DFT results

SrZn$_{2}$Sb$_{2}$ (P$\bar{3}$m1), ε = +2.4% along [1$\bar{1}$00], all other strain components zero | r2SCAN | average nearest-neighbor distance 2.851 Å | smallest first-neighbour distance of zinc 2.722 Å | first-shell Zn bond distance (max.) 2.798 Å
Mg2AgF5 (Cmcm), +1% biaxial strain in the (001) plane | SevenNet-l3i5 (machine-learned potential) | volume 13.2 A^3/atom
MgAg$_{2}$TiSe$_{4}$ (I$\bar{4}$) | HSE12s | Debye temperature derived from elastic moduli 179.9 K
Ta$_{7}$Co (Pm$\bar{3}$) | PBEsol | volume 17.0 A^3/atom
Ba2CuO2Cl2 (I4/mmm), on the lattice of Sr2CuO2Cl2 | r2SCAN | DOS within ~0.2 eV of E$_{F}$ 0.114 states/eV per atom
C$_{20}$H$_{10}$N$_{2}$ (P$\bar{1}$), P = 6 GPa | rVV10 (remark: doubtful: the cell isn't fully relaxed) | electron band mass 1.96 m_0
Sb$_{2}$Se$_{2}$Te (R$\bar{3}$m), uniaxial [0001] strain of +2% | B3LYP+SOC | computed minimum vertical band gap 1.103 eV
LaClAt$_{2}$ (R3m), (0001) in-plane biaxial strain of +1% | TASK | harmonic mean of the directional hole effective masses 0.648 m_0
Ba$_{3}$AlO$_{4}$F (I4/mcm) | r2SCANh | computed minimum vertical band gap 5.317 eV
NbTa$_{2}$W$_{8}$ (C2/m) | r2SCAN | Debye temperature derived from elastic moduli 349.3 K
Bi$_{2}$AsSeCl (I$\bar{4}$m2), P = 1 GPa | TPSS | computed energy band gap 0.00 eV
Ag2HgGeSe2Te2 (C2) | LDA (remark: doubtful: it includes the strain energy of another functional's geometry) | relative energy vs. Fmm2 ordering -6.301 meV/atom
RuIr$_{6}$Ni (P4/mmm) | PBEsol (remark: without LO-TO splitting) | highest phonon wavenumber at q = 0 (without LO–TO splitting) 233 cm^-1
Sr$_{2}$RhMnN (P4/mmm) | MS0 | DOS within ~0.2 eV of E$_{F}$ 0.560 states/eV per atom | spin polarisation near the Fermi level -21.21 % | maximum local spin moment 4.355 μ_B
Ga$_{4}$B$_{3}$N$_{7}$ (R3m) | HSE06 | electron band mass 0.47 m_0
Al$_{3}$PO$_{7}$ (R3m) | DD-r2SCANH | computed energy band gap 9.52 eV
NaSrSb (P6$_{3}$/mmc), ε = +1% along [1$\bar{1}$00], all other strain components zero | PET-MAD-S 1.6 (machine-learned potential) | strain energy E$_{s}$ 0.444 meV/atom | σ (uniaxial, tension positive) 0.421 GPa
V$_{3}$InN (Pm$\bar{3}$m) | PBEsol | ΔH$_{f}$ -0.56 eV/atom
Sr2Bi2O2Se3 (C2/m) | PBEsol | ΔH$_{f}$ -1.56 eV/atom
Ti$_{2}$FeCo (P4/mmm) | LDA | net spin moment 0.00 μB per atom
CaNiO$_{3}$ (Pm$\bar{3}$m) | r2SCAN | computed energy band gap 0.00 eV
rhombohedral LAO (R$\bar{3}$c), applied [1$\bar{1}$00]–[11$\bar{2}$0] shear of +2.4% | HSE06 | electron band mass 0.54 m_0
LiGaCl$_{3}$Br (P1) | HSE06 | computed minimum vertical band gap 5.800 eV
calcium arsenide (P6$_{3}$/mmc) | TASK | harmonic mean of the directional hole effective masses 1.708 m_0 | median of the optical transition energies 5.501 eV
Cu2SiS3 (Imm2) | PBEsol | computed energy band gap 0.18 eV; vs experiment: Cu2SiS3 (phase not stated): band gap = 2.56 eV
lead(II) oxide (Fm$\bar{3}$m) | HSE06 | volume 17.6 A^3/atom; vs experiment: PbO (P4/nmm): volume = 19.83 Å³/atom (295 K, diffraction)
SbAl$_{7}$P$_{2}$As$_{6}$ (Pm) | LAK | computed minimum vertical band gap 0.871 eV
MoCo2NiSi5 (Cm), -0.5% uniaxial strain along [001] | OFR2 | DOS within ~0.2 eV of E$_{F}$ 0.107 states/eV per atom
Pt$_{3}$PdSe$_{8}$ (R$\bar{3}$m) | r2SCAN+D3(BJ) | DOS within ~0.4 eV of E$_{F}$ 0.137 states/eV per atom
CoCuAuAgSn4 (Cm) | r2SCAN | DOS within ~0.2 eV of E$_{F}$ 0.402 states/eV per atom | spin polarisation near the Fermi level -14.93 % | maximum local spin moment 0.802 μ_B
Bi2Ir2O7 (Fd-3m), +1.5% biaxial strain in the (111) plane | AM05 | DOS within ~0.4 eV of E$_{F}$ 0.351 states/eV per atom
Fe2Co3Zn (P-3m1) | MACE-MPA-0 (machine-learned potential) | bulk modulus 197 GPa